Computed values

purple plague (AuAl2) (space group No. 164) by AM05 -> electronic density of states near the Fermi level (within about 0.2 eV) 0.253 states/eV per atom
AlB2-type tantalum diboride by CHGNet 0.3.0 (machine-learned potential) -> volume per atom 9.3 Å³ per atom [measured: volume = 8.98 Å³/atom (diffraction)]
InAgTe2 (space group P-421m) by DFT-PBE -> formation enthalpy -0.14 eV atom⁻¹ [measured: InAgTe2 (I-42d): formation enthalpy = -115 kJ/mol (at 298 K, by electromotive force measurements)]
gallium nitride (GaN) by DFT-PBEsol -> ε_s 10.4 [measured: static permittivity = 8.9 (wurtzite)]
Al3P2As (space group No. 156), -1.6% (0001) biaxial strain by DFT-PBEsol -> strain energy 6.275 meV per atom, mean in-plane stress (negative in compression) -2.960 GPa
dinickel germanide (Ni2Ge) (space group No. 194), -1% (0001) biaxial strain by DFT-PBE -> electronic density of states near the Fermi level (within about 0.2 eV) 0.624 states/eV per atom, strain energy 3.339 meV per atom, mean in-plane stress (negative in compression) -4.148 GPa
wurtzite zinc selenide (space group No. 186) by DFT (LDA) -> volume per atom 21.7 Å³ per atom [measured: volume = 22.39 Å³/atom (diffraction)]
GaB2N2P (space group No. 44) by DFT-r2SCAN (remark: doubtful: it includes the strain energy of another functional's geometry) -> formation enthalpy -0.62 eV atom⁻¹